Simulation summary

o-LuFeO3 by BLYP => a 5.639 Å, b-axis lattice constant 7.753 Å, c-axis length 5.269 Å; vs experimental value: a = 5.215, b = 5.554, c = 7.564 Å (orthorhombic perovskite, Pbnm setting, powder XRD, on the paper's own axes)